DFT results

HgBiO2 [P21/m, #11] by MACE-MPA-0 (machine-learned potential) (remark: doubtful: it includes the strain energy of another functional's geometry) => formation energy from the elements -0.85 eV atom⁻¹
KSbS2 [R-3m, #166] by DFT-LDA => C33 78.24 GPa, C44 34.93 GPa, Poisson's ratio (Voigt–Reuss–Hill average) 0.269, longitudinal sound velocity vl (polycrystalline) 4.835 km/s, transverse elastic wave velocity in the polycrystal 2.719 km/s, elastic Debye temperature θD 309.0 K
orthorhombic perovskite BaTiO3, -0.75% uniaxial deformation along [001] by rigid-ion Morse (force field) (remark: doubtful) => volume per atom 12.8 Å^3/atom; vs lab value: unstrained BaTiO3 (Amm2): volume 12.87 Å³/atom (diffraction)
MgBi [P-6m2, #187], (0001)-plane biaxial strain: -2% by GGA-PBEsol => volume per atom 26.2 Å^3/atom
B6N5P [Cm, #8] by SevenNet-l3i5 (machine-learned potential) => formation energy from the elements -0.84 eV atom⁻¹
Cu2O [Pn-3m, #224], applied [001]–[110] shear of +4.5% by GGA-PBE => mean nearest-neighbour distance 1.865 Å, minimum first-shell distance around O 1.863 Å, maximum first-shell bond length around oxygen 1.870 Å
ZrN [P63/mmc], +3% biaxial strain in the (0001) plane, other dimensions held by DFT-LDA (remark: without LO-TO splitting) => highest-frequency Γ mode without LO–TO splitting 629 cm^-1
Ba3ZrHf2O9 [P-3m1] by GGA-PBEsol => volume per atom 14.5 Å^3/atom
Sn3P4 [P63/m, #176] by PET-OMat-S (machine-learned potential) (remark: without LO-TO splitting) => highest-frequency Γ mode without LO–TO splitting 355 cm^-1
PdFe5 [P-6m2, #187] by SevenNet-l3i5 (machine-learned potential) => formation energy from the elements 0.01 eV atom⁻¹
Ga2InBi3 [P-3m1, #164] by PET-OMat-S (machine-learned potential) => formation energy from the elements 0.12 eV atom⁻¹
LaBiAl2O6 [I-42m, #121], (001)-plane biaxial strain: +0.75% by GGA-PBE => strain component in the direction normal to (001) -0.633 %
InB2N2Sb [P3m1, #156] by r²SCAN+rVV10 => volume per atom 12.1 Å^3/atom
CeB6 [Pm-3m, #221], +0.5% uniaxial deformation along [111] by GGA-PBE => volume per atom 10.0 Å^3/atom; vs lab value: unstrained CeB6 (Pm-3m): volume 10.16 Å³/atom (338 K, diffraction)
Li2GaAlO4 [C2/m, #12], (001)-plane biaxial strain: +2% by SevenNet-l3i5 (machine-learned potential) => volume per atom 9.0 Å^3/atom
GaSe [F-43m, #216] by PBE+D3(BJ) => DOS near EF (about ±0.2 eV) 0.745 states/eV per atom, ⟨vF⟩ 4.121 10⁵ m/s, energy difference ΔE with respect to the P-6m2 phase 380.9 meV per atom
ZrTiO4 [Pmma], -3% biaxial strain in the (001) plane by GGA-PBEsol => minimum optical phonon frequency ω_min at the Γ point (imaginary modes negative) -108.6 cm^-1, average high-frequency dielectric constant 5.458, static refractive index n(0) averaged over directions 2.336; vs lab value: ZrTiO4 (Pbcn): refractive index 2.2 (film, at 500 nm)
Ga3PAs2 [P3m1, #156], ordered, space group P3m1, 33% unlike pairs by HSE06@PBE => calculated VBM–CBM gap 1.45 eV
Al3PAs2 [P3m1], +1.5% biaxial strain in the (0001) plane by GFN1-xTB (tight binding) => strain energy per atom 4.085 meV per atom, average of the two in-plane principal stresses (tension taken as positive) 1.982 GPa
Ba2Fe4P3Br3 [Amm2, #38], +3% uniaxial deformation along [100] by GGA-PBEsol => a-axis lattice constant 5.330 Å, b 7.634 Å, c-axis lattice parameter 13.11 Å, ρ 5.171 g/cm^3, mean nearest-neighbour distance 2.472 Å, minimum first-shell distance around P 2.232 Å
La2CH [R-3m, #166] by PBE+D3(BJ) => DOS near EF (about ±0.2 eV) 0.420 states/eV per atom, ⟨vF⟩ 4.361 10⁵ m/s
InBGaAl2N5 [R3m] by PET-OMAD-S (machine-learned potential) => formation energy from the elements -0.68 eV atom⁻¹
CdZnS2 [P3m1, #156], (10-10) biaxial strain, ε∥ = +3%, ε⊥ = 0 by GGA-PBEsol => calculated minimum direct band gap 1.004 eV
SnPtSe4, freestanding sheet, +1% equibiaxial in-plane strain by GGA-PBEsol (remark: without LO-TO splitting) => highest-frequency Γ mode without LO–TO splitting 234 cm^-1
Sr2ScNbO6 [I4/mmm] by PBEsol0 => calculated VBM–CBM gap 4.91 eV
Sn3GeSi2N8 [Pm, #6], (100)-plane biaxial strain: +1.5% by GGA-PBE => strain energy per atom 3.757 meV per atom, average of the two in-plane principal stresses (tension taken as positive) 3.039 GPa
C3Si5 [R3m] by GGA-PBE => DOS near EF (about ±0.2 eV) 0.171 states/eV per atom
NiPtO4, freestanding sheet by GGA-PBEsol => CBM depth below vacuum 6.68 eV
Na3Ag3O2I2 [P-4m2, #115], (001)-plane biaxial strain: +2% by GGA-PBEsol (remark: doubtful) => hole eff. mass (directional harmonic avg.) 1.258 m₀
NaLiAl2Se4 [P4/mmm, #123], using the NaLiSc2Se4 cell parameters by GGA-PBE => mean nearest-neighbour distance 2.695 Å, mean distance d_avg of the 6 nearest atoms from the Al site 2.770 Å
MoReSe4 [P-6m2], at 1.5 GPa by DFT-LDA => DOS near EF (about ±0.2 eV) 0.569 states/eV per atom
half-Heusler TiPtSn, (001)-plane biaxial strain: -1.5% by GGA-PBEsol (remark: without LO-TO splitting) => highest-frequency Γ mode without LO–TO splitting 230 cm^-1